SnHfSe2Te2, free-standing 2D crystal
functional: AM05
E_form: -0.63 eV per atom

hexagonal VSiC2 [P63mc]
functional: r²SCAN
remark: doubtful: it includes the strain energy of another functional's geometry
E_form: -0.02 eV per atom

tetragonal Ti2LaNaO6 [P4/mmm]
functional: LAK
E_form: -3.41 eV per atom

MgCdHg3Se5 [Imm2]
functional: rev-vdW-DF2
remark: doubtful: it includes the strain energy of another functional's geometry
E_form: -0.43 eV per atom

tetragonal Cd3BN3 [P4/mmm]
functional: r²SCAN
remark: doubtful: it includes the strain energy of another functional's geometry
E_form: 0.06 eV per atom

trigonal Al2SrSi2 [P-3m1]
functional: r²SCAN
remark: doubtful: it includes the strain energy of another functional's geometry
E_form: -0.36 eV per atom

tetragonal CuPbPF [P4/mmm]
functional: PET-MAD-S 1.6 (machine-learned potential)
E_form: -0.67 eV per atom

tetragonal Sn2BaPAs [P4mm]
functional: r²SCAN
E_form: -0.29 eV per atom

tetragonal SnTiSr2O6 [P4/mmm]
functional: LAK
remark: doubtful: it includes the strain energy of another functional's geometry
E_form: -3.02 eV per atom

Ga3Al3Sb4As2 [Pmm2]
functional: GGA-PBEsol
E_form: -0.17 eV per atom

Li4FeF7 [F-43m]
functional: GGA-PBEsol
E_form: -2.63 eV per atom

HfWSiGe [Pmmm]
functional: r²SCAN
E_form: -0.03 eV per atom

tetragonal HfTaN [P4/nmm]
functional: MACE-MPA-0 (machine-learned potential)
E_form: -0.81 eV per atom

orthorhombic NbV2TiO8 [Immm]
functional: RPBE
remark: doubtful: it includes the strain energy of another functional's geometry
E_form: -2.49 eV per atom

tetragonal BiOI
functional: PBE+D3(BJ)
E_form: -1.19 eV per atom

rhombohedral AlZnPS [R3m]
functional: GGA-PBEsol
E_form: -0.70 eV per atom

InGaTe2 [P-6m2]
functional: r2SCAN+D4
remark: doubtful: it includes the strain energy of another functional's geometry
E_form: -0.42 eV per atom

trigonal Pb2BaP2 [P-3m1]
functional: r²SCAN
E_form: -0.63 eV per atom

tetragonal GaNa2 [I4/mcm]
functional: MACE-MPA-0 (machine-learned potential)
E_form: -0.05 eV per atom

Nb3MoS7Se [P3m1]
functional: PBE+D3(BJ)
E_form: -1.10 eV per atom

rhombohedral InGaO3 [R3c]
functional: GGA-PBEsol
E_form: -1.79 eV per atom

cubic Ni4N [Pm-3m]
functional: SevenNet-0 (machine-learned potential)
E_form: 0.08 eV per atom

monoclinic Cu4CdMgSi2Se8 [Pm]
functional: PET-OMat-S+D3(BJ) (machine-learned potential)
E_form: -0.41 eV per atom

rhombohedral VNb2TaC3 [R3m]
functional: BLYP
remark: doubtful: it includes the strain energy of another functional's geometry
E_form: -0.60 eV per atom

rhombohedral Cd2Ge2N3Cl3 [R3]
functional: r²SCAN
E_form: -0.31 eV per atom

tetragonal ZrTiO4 [P-4m2]
functional: GGA-PBE
E_form: -3.12 eV per atom
experiment: ZrTiO4 (orthorhombic alpha-PbO2 type, disordered, Pbcn): formation enthalpy -2015 kJ/mol (powder, 298 K, oxide-melt solution calorimetry with tabulated oxide enthalpies)

rhombohedral YbBaPBr [R3m]
functional: MACE-MPA-0+D3(BJ) (machine-learned potential)
E_form: -1.74 eV per atom

Mo3Ni3Ge2Si [P-6]
functional: GGA-PBE
remark: doubtful: it includes the strain energy of another functional's geometry
E_form: -0.27 eV per atom

hexagonal Be3GaPBi2 [P-6m2]
functional: GGA-PBE
E_form: 0.20 eV per atom

orthorhombic Mn4Pb4PAs3 [Pmm2]
functional: PW91
remark: doubtful: it includes the strain energy of another functional's geometry
E_form: -0.03 eV per atom

monoclinic Nb3AsP2 [C2]
functional: PET-OMat-S (machine-learned potential)
E_form: -0.87 eV per atom

monoclinic SbGaNAs [Pm]
functional: r2SCAN+D3(BJ)
remark: doubtful: it includes the strain energy of another functional's geometry
E_form: 0.10 eV per atom